Simulation summary

Task: estimate the PET-OMat-S (machine-learned potential) result for Pb6S3Se2Te (space group P2/m) (-3% uniaxial strain along [100]).
Answer: volume 29.2 Å³ per atom

Task: estimate the rigid-ion Morse (force field) result for MgZnO2 (space group Cm, No. 8) (P3m1 ordered phase).
Answer: volume 11.8 Å³ per atom

Q: What does LDA give for ZnHgTe2 (space group P-4m2, No. 115) (biaxially strained by +0.5% in the (001) plane)?
A: The volume is 30.8 Å³ per atom.

Task: estimate the LAK result for NbTaRuCo5 (space group Pmm2).
Answer: volume 12.8 Å³ per atom

Task: estimate the PBE result for CuAl2B6 (space group R-3m).
Answer: volume 8.6 Å³ per atom

Task: estimate the PET-OMat-S (machine-learned potential) result for Sr2TiNbO6 (space group P4/mmm, No. 123) (biaxially strained by -1.5% in the (001) plane).
Answer: volume 12.7 Å³ per atom

In experiments on Mg3P2 (Ia-3), the volume is 21.65 Å³/atom (diffraction).
Q: What does PBE give for magnesium phosphide (Mg3P2) (space group Ia-3, No. 206)?
A: The volume is 21.9 Å³ per atom.

Task: estimate the MACE-MPA-0 (machine-learned potential) result for Pt3HgO6 (space group Cmmm, No. 65).
Answer: volume 12.4 Å³ per atom

Q: What does MACE-MPA-0 (machine-learned potential) give for pyrochlore scandium pyrogermanate (biaxially strained by +1.6% in the (111) plane)?
A: The volume is 10.6 Å³ per atom.

Q: What does PET-OMat-S (machine-learned potential) give for LiTiV2O6 (space group Cm, No. 8) (biaxially strained by -1.6% in the (100) plane)?
A: The volume is 10.8 Å³ per atom.

Measurements on RbCl (Fm-3m) find a volume of 35.60 Å³/atom (diffraction).
Q: What does SevenNet-0+D3(BJ) (machine-learned potential) give for CsCl-type rubidium chloride?
A: The volume is 30.3 Å³ per atom.

Q: What does SevenNet-l3i5 (machine-learned potential) give for Cd2SSe (space group P4/nmm, No. 129)?
A: The volume is 22.4 Å³ per atom.

As measured, SrRuO3 (Pnma) has a volume of 12.08 Å³/atom (diffraction).
Task: estimate the PBEsol result for cubic SRO (space group Pm-3m, No. 221) (remark: not the ground state).
Answer: volume 12.0 Å³ per atom

Experiment gives NaHF2 (R-3m) a volume of 11.98 Å³/atom (diffraction).
Task: estimate the optB86b-vdW result for sodium bifluoride (NaHF2) (space group R-3m, No. 166).
Answer: volume 11.9 Å³ per atom

Task: estimate the GFN1-xTB (tight binding) result for PtNi3Si4 (space group Cmc21) (+0.8% uniaxial strain along [010]) (remark: doubtful: it relaxed to a cell whose proportions differ from the given one's by over 8%).
Answer: volume 14.6 Å³ per atom

Q: What does PBE+D3(BJ) give for Al2SeS (space group P-6m2) (P-6m2 order with 0% unlike pairs)?
A: The volume is 22.9 Å³ per atom.

Q: What does PBE give for BaSrZr2O6 (space group Imm2)?
A: The volume is 14.7 Å³ per atom.

As measured, unstrained Cu2CdSnSe4 (I-42m) has a volume of 24.26 Å³/atom (diffraction).
Task: estimate the PBE result for stannite-type copper cadmium tin selenide (biaxially strained by +2% in the (001) plane).
Answer: volume 25.6 Å³ per atom

Task: estimate the PBEsol result for CsRbPb2Br6 (space group P4/mmm, No. 123).
Answer: volume 40.3 Å³ per atom

Task: estimate the PBE+D3 result for InGaSbAs (space group P3m1).
Answer: volume 29.7 Å³ per atom

Q: What does PBEsol give for Li2VNbO6 (space group R3)?
A: The volume is 9.9 Å³ per atom.

Task: estimate the PET-MAD-S 1.6 (machine-learned potential) result for MgGa2SiO6 (space group P-6m2, No. 187).
Answer: volume 10.1 Å³ per atom

As measured, GaN (P63mc) has a volume of 11.52 Å³/atom (diffraction).
Task: estimate the PET-MAD-S 1.6 (machine-learned potential) result for cubic gallium nitride.
Answer: volume 11.4 Å³ per atom

When unstrained Tl3AsS3 (R3m) is measured, the volume is 26.41 Å³/atom (diffraction).
Task: estimate the PET-OMat-S (machine-learned potential) result for Tl3AsS3 (space group R3m, No. 160) (biaxially strained by +2% in the (11-20) plane).
Answer: volume 29.9 Å³ per atom